DFT results

Compound	Space group	Case	experiment	Functional	Remark	Result
tetragonal Nb2V	I4/mmm	-	-	PET-OMat-S (machine-learned potential)	-	volume per atom 16.7 Å³ per atom
trigonal Al3NiPtRh	P3m1	-	-	HSE06 hybrid DFT	-	density of states N(E) averaged over approximately EF ± 0.2 eV 0.387 states/eV per atom
Co2Sn3Pb	Fmm2	-	-	DFT-LDA	-	density of states N(E) averaged over approximately EF ± 0.2 eV 0.527 states/eV per atom
monoclinic SnBr2I2	C2/c	at 1.5 GPa	-	SevenNet-0+D3(BJ) (machine-learned potential)	-	volume per atom 35.7 Å³ per atom
HfFe5	F-43m	at 2.5 GPa	-	HSE06 hybrid DFT	without LO-TO splitting	highest-frequency Γ mode without LO–TO splitting 398 cm⁻¹
orthorhombic ordered Si0.5Ge0.5	Pnnm	-	-	r2SCAN meta-GGA	-	calculated lowest direct bandgap 0.723 eV
orthorhombic ordered Sc0.2Ga0.2Al0.6N	Imm2	-	-	PET-OMat-S (machine-learned potential)	-	lowest ω_opt(Γ) (< 0 if imaginary) 128.1 cm⁻¹
HfTiZr2S6Se2	Cm	-	-	optPBE-vdW	doubtful: the cell and its end members may not have kept one structure	formation energy referenced to the Pm phases of HfZrS3Se and TiZrS3Se 3.755 meV atom⁻¹
MgZnGeS4	I-4	+1.2% uniaxial strain along [110]	-	r2SCAN meta-GGA	-	unit cell dimension c 10.36 angstrom; theoretical density 3.145 g/cm^3; avg. NN distance rNN 2.279 angstrom; shortest Zn–neighbor distance in the first coordination shell 2.336 angstrom; maximum distance from Zn to its first-shell neighbors 2.337 angstrom; strain averaged over the two transverse directions -0.315 %
ScCu2AlO4	P-3m1	-	-	rev-vdW-DF2	-	heat of formation -2.35 eV/atom
CdSe	Fm-3m	+1.2% biaxial strain in the (110) plane	unstrained CdSe (P63mc): volume = 28.05 Å³/atom (diffraction)	vdW-DF-cx	-	volume per atom 23.1 Å³ per atom
V2Au	C2/m	-2.4% uniaxial strain along [001]	-	MS0	-	density of states N(E) averaged over approximately EF ± 0.2 eV 1.048 states/eV per atom; E_strain 3.964 meV atom⁻¹; axial stress under uniaxial loading (tensile positive) -2.923 GPa